{"formula": "Ba2SnMo2N4", "sg": "P4/mnc", "xc": "DFT (r2SCAN)", "ΔHf [eV/atom]": -0.80}
{"formula": "Sr4TaP", "sg": "P-3m1", "xc": "DFT (r2SCAN)", "ΔHf [eV/atom]": -0.46}
{"formula": "Y2FeS5", "sg": "P21", "xc": "r2SCAN+rVV10", "ΔHf [eV/atom]": -1.67}
{"formula": "aluminum orthophosphate", "sg": "F222", "expt.": "AlPO4 (P3221): formation enthalpy = -1734 kJ/mol (298.15 K, HF solution calorimetry of Juza et al.)", "xc": "DFT (r2SCAN)", "ΔHf [eV/atom]": -2.60}
{"formula": "CuMgV2O6", "sg": "P-1", "xc": "r2SCAN+U", "ΔHf [eV/atom]": -2.29}
{"formula": "NiSc2O4", "sg": "Pnma", "xc": "r2SCAN+U", "ΔHf [eV/atom]": -3.03}
{"formula": "Sn2OS3", "sg": "P-1", "xc": "r2SCAN+rVV10", "ΔHf [eV/atom]": -0.76}
{"formula": "Ni9N", "sg": "P4/mmm", "xc": "DFT (r2SCAN)", "ΔHf [eV/atom]": 0.06}
{"formula": "SrCu4O3", "sg": "Pbcn", "xc": "DFT (r2SCAN)", "ΔHf [eV/atom]": -1.13}
{"formula": "NiHf2O6", "sg": "P212121", "xc": "r2SCAN+U", "ΔHf [eV/atom]": -2.76}
{"formula": "Fe3TiO6", "sg": "P1", "xc": "r2SCAN+U", "ΔHf [eV/atom]": -2.13}
{"formula": "manganic fluoride", "sg": "Pm-3m", "expt.": "MnF3 (C2/c): formation enthalpy = -2.775 eV/atom (298.15 K)", "xc": "DFT (r2SCAN)", "ΔHf [eV/atom]": -2.84}
{"formula": "Cu5FeO4", "sg": "P-1", "xc": "hybrid DFT (HSE06)", "ΔHf [eV/atom]": -0.77}
{"formula": "lanthanum aluminum oxide", "sg": "P-1", "expt.": "LaAlO3 (perovskite, R-3c): formation enthalpy = -1801.6 kJ/mol (298 K)", "xc": "DFT (r2SCAN)", "ΔHf [eV/atom]": -3.52}
{"formula": "ordered InTe0.5Se2.5", "sg": "P21212", "xc": "r2SCAN+rVV10", "ΔHf [eV/atom]": -0.28}
{"formula": "MoGaB", "sg": "P-6m2", "xc": "DFT (r2SCAN)", "ΔHf [eV/atom]": -0.33}
{"formula": "Ba2Ag2WTe5", "sg": "P-3", "xc": "DFT (r2SCAN)", "ΔHf [eV/atom]": -0.80}
{"formula": "Co3AuO6", "sg": "P-1", "xc": "r2SCAN+U", "ΔHf [eV/atom]": -0.90}
{"formula": "WBi3", "sg": "Pmma", "xc": "r2SCAN+rVV10", "ΔHf [eV/atom]": 0.08}
{"formula": "Y2CuC", "sg": "C2/m", "case": "no spin", "xc": "DFT (r2SCAN)", "ΔHf [eV/atom]": -0.28}
{"formula": "LiCuP2N4", "sg": "I-4", "xc": "DFT (r2SCAN)", "ΔHf [eV/atom]": -0.62}
{"formula": "Fe2Co4AlGe", "sg": "Amm2", "xc": "DFT (r2SCAN)", "ΔHf [eV/atom]": -0.29}
{"formula": "potassium monoferrite", "sg": "Cc", "expt.": "KFeO2 (Pbca): formation enthalpy = -691 kJ/mol, or -1.79 eV/atom (298 K, thermochemical tables)", "xc": "DFT (r2SCAN)", "ΔHf [eV/atom]": -1.75}
{"formula": "DyFeC", "sg": "P42/mmc", "xc": "DFT (r2SCAN)", "ΔHf [eV/atom]": -0.30}
{"formula": "CuIr2O5", "sg": "Pmma", "xc": "DFT (r2SCAN)", "ΔHf [eV/atom]": -0.85}
{"formula": "YMnC2", "sg": "Amm2", "xc": "DFT (r2SCAN)", "ΔHf [eV/atom]": -0.36}
{"formula": "AgInI2", "sg": "P-421m", "xc": "r2SCAN+rVV10", "ΔHf [eV/atom]": -0.28}
{"formula": "NbCr4C2N", "sg": "R-3m", "xc": "DFT (r2SCAN)", "ΔHf [eV/atom]": -0.26}
{"formula": "zinc monoxide", "sg": "P63/mmc", "expt.": "ZnO (wurtzite, P63mc): formation enthalpy = -83.2 kcal/mol", "xc": "DFT (r2SCAN)", "ΔHf [eV/atom]": -1.36}
{"formula": "CuHfF2", "sg": "P4/mmm", "xc": "DFT (r2SCAN)", "ΔHf [eV/atom]": -2.20}
{"formula": "In3P2", "sg": "P3m1", "xc": "r2SCAN+rVV10", "ΔHf [eV/atom]": -0.23}
{"formula": "Rh3SbTe5", "sg": "Pmn21", "xc": "r2SCAN+rVV10", "ΔHf [eV/atom]": -0.47}